compound	symmetry	case	method	remark	result	measured
GaAlO3	R-3	+0.8% biaxial strain in the (0001) plane	GGA-PBE	-	calculated band-gap energy 3.63 eV	GaAlO3 (alloy, R-3c): band gap = 6.45 eV (film, XPS energy-loss onset)
LuScSi2O7	C2	+3% biaxial strain in the (001) plane, other dimensions held	GGA-PBEsol	doubtful	directionally averaged hole effective mass (harmonic mean) 2.148 mₑ	-
PbGa2H2	P-3m1	-	PET-OMat-S (machine-learned potential)	-	B_0 40 GPa	-
HfZrNb2Si4	Pmmm	at 6 GPa	GGA-PBEsol	-	maximum first-shell bond length around silicon 2.993 angstrom; volumetric strain -3.824 %	-